Simulation summary

In experiments on InP (F-43m), the volume is 25.41 Å³/atom (diffraction). We ran r2SCAN meta-GGA on wurtzite indium monophosphide (P63mc) and found that its atomic volume is 26 Å3/atom.
In experiments on CuSeO3 (phase not stated), the band gap is 3.9 eV. When cupric selenite (P-1) is calculated with evGW0@r2SCAN (remark: not the ground state), the calculated band-gap energy is 3.8 eV.
When TaMo2 (P4/mmm) is calculated with r2SCAN meta-GGA, the E_form is -0.2 eV per atom.
When rock-salt GaTe (Fm-3m) (+6.75% shear strain between [001] and [110]) is calculated with r2SCAN meta-GGA, the density of states within about 0.2 eV of the Fermi energy is 0.404 states/eV per atom, the ⟨vF⟩ is 10.89 10⁵ m/s and the shear stress σs is 1.805 GPa.
We ran DD-PBE0 on Na2Hf2O5 (C2/m) (-0.75% uniaxial strain along [100]) and found that its calculated band-gap energy is 6.6 eV.
When unstrained WS2 (3R, R3m) is measured, the smallest direct gap is 2.06 eV (77 K, A exciton transition energy, exciton binding not added). When 3R-tungsten(IV) sulfide (R3m) (-1.2% biaxial strain in the (0001) plane) is calculated with HSE06+D3(BJ), the calculated min. direct gap is 2.562 eV.
When the Mg-Ga-Sn compound Mg4GaSn (P4/mmm) is calculated with vdW-DF2, the atomic volume is 26 Å3/atom.
When Mg4SnSiO8 (F-43m) is calculated with optB86b-vdW, the atomic volume is 11 Å3/atom.
We ran DFT (PBEsol) on CaZrGeO5 (C2/c) (+1.6% biaxial strain in the (001) plane) and found that its strain energy is 4.079 meV/atom and its mean biaxial stress (tension positive) is 3.005 GPa.
When Mg2Zn3Se4Te (Imm2) (at 4 GPa) is calculated with r2SCAN meta-GGA, the length of lattice vector a is 4.049 Å, the lattice parameter b is 4.073 Å, the unit-cell parameter c is 28.83 Å, the density is 4.807 g/cc, the average nearest-neighbour interatomic distance is 2.467 Å and the min. Zn–1NN distance is 2.427 Å.
We ran optPBE-vdW on Al4PAs3 (Pm) and found that its E_form is -0.6 eV per atom.
We ran r2SCAN meta-GGA on ScGe2TaO6 (Amm2) and found that its transverse sound velocity vt of the polycrystalline aggregate is 2.577 km/s and its elastic Debye temperature θD is 362.3 K.
When the Cr-Rh-Cu-Ga compound CrRh4CuGa2 (P4/mmm) is calculated with PBEsol+DMFT, the calculated band-gap energy is 0.0 eV.
We ran DFT-LDA on In2Al2SbAs3 (P-4m2) (+1.5% uniaxial strain along [001]) and found that its strain energy is 1.029 meV/atom and its longitudinal stress in uniaxial tension (+) or compression (−) is 0.846 GPa.
When the Au-Cu-Co-Sn compound AuCuCoSn (P3m1) (at 5 GPa) is calculated with r2SCAN meta-GGA, the length of lattice vector a is 3.929 Å, the unit-cell parameter c is 4.871 Å, the density is 11.18 g/cc, the average nearest-neighbour interatomic distance is 2.479 Å, the min. Au–1NN distance is 2.556 Å and the largest Au–ligand distance in the first coordination shell is 2.591 Å.
We ran r2SCAN+SOC on the Ti-Ag-Zn compound TiAgZn2 (Fm-3m) and found that its atomic volume is 15 Å3/atom.